{"compound": "CuAlTe2", "space_group": "Pm", "system": "at 1.5 GPa", "method": "rVV10", "lowest zone-centre optic mode frequency (negative when imaginary) [cm⁻¹]": 31.58}
{"compound": "RaSrBr4", "space_group": "R-3m", "system": "+2% biaxial strain in the (0001) plane", "method": "r²SCAN", "cell volume per atom [Å3/atom]": 38.1}
{"compound": "ReRh2", "space_group": "Immm", "method": "HSE", "remark": "without LO-TO splitting", "ω_max(Γ) [cm⁻¹]": 252}
{"compound": "Al6P2AsSb3", "space_group": "P3m1", "system": "on the lattice of Ga6P2AsSb3", "method": "r2SCAN+D3(BJ)", "calculated minimum direct energy gap [eV]": 0.787}
{"compound": "MgS", "space_group": "R3m", "method": "GGA-PBEsol", "cell volume per atom [Å3/atom]": 22.6, "observed": "MgS (Fm-3m): volume = 17.61 Å³/atom (diffraction)"}
{"compound": "Ge5S2Se3", "space_group": "R-3m", "method": "HSE", "formation enthalpy [eV/atom]": -0.14}
{"compound": "ordered Sn0.6Ge0.4Te2", "space_group": "P-3m1", "method": "SOGGA", "remark": "doubtful: it includes the strain energy of another functional's geometry", "formation enthalpy [eV/atom]": -0.04}
{"compound": "K2NaBi", "space_group": "F-43m", "method": "LDA", "cell volume per atom [Å3/atom]": 32.1}
{"compound": "NaZnSH", "space_group": "R-3m", "method": "r²SCAN", "unit-cell parameter a [Å]": 3.776, "c [Å]": 32.09, "crystal density [g/cm3]": 3.054, "mean nearest-neighbor separation [Å]": 2.055}
{"compound": "Sn2AsI", "space_group": "R-3m", "method": "GGA-PBEsol", "bulk elastic modulus [GPa]": 41}
{"compound": "CsRb2LuI6", "space_group": "R3", "method": "PET-MAD-S 1.6+D3(BJ) (machine-learned potential)", "G_H [GPa]": 2.69, "E_Hill [GPa]": 7.41, "elastic stiffness c11 [GPa]": 17.48, "elastic stiffness c12 [GPa]": 11.09, "elastic stiffness c13 [GPa]": 8.82, "elastic stiffness c33 [GPa]": 8.84}
{"compound": "AlHf2Ti", "space_group": "P4/mmm", "system": "on the lattice of HgHf2Ti", "method": "HISS", "electronic density of states near the Fermi level (within about 0.2 eV) [states/eV per atom]": 0.688, "average Fermi velocity [10⁵ m/s]": 4.294}
{"compound": "Cs2AcLaTeS3", "space_group": "Pm", "method": "MACE-MPA-0+D3(BJ) (machine-learned potential)", "formation enthalpy [eV/atom]": -1.78}
{"compound": "BeAlGaTe3Se", "space_group": "P1", "method": "LDA", "remark": "doubtful: it includes the strain energy of another functional's geometry", "formation energy referenced to the P1 phases of BeAl2Te3Se and BeGa2Te3Se [meV atom⁻¹]": 2.216}
{"compound": "SrCaMgPSb", "space_group": "Cmc21", "system": "on the lattice of SrCaMgAsSb", "method": "sX-LDA", "calculated bandgap [eV]": 1.21}
{"compound": "HfAl2Mn3", "space_group": "P4/mmm", "system": "+5.4% shear strain between [100] and [001]", "method": "HSE", "magnetic moment per atom [Bohr magnetons per atom]": 1.84}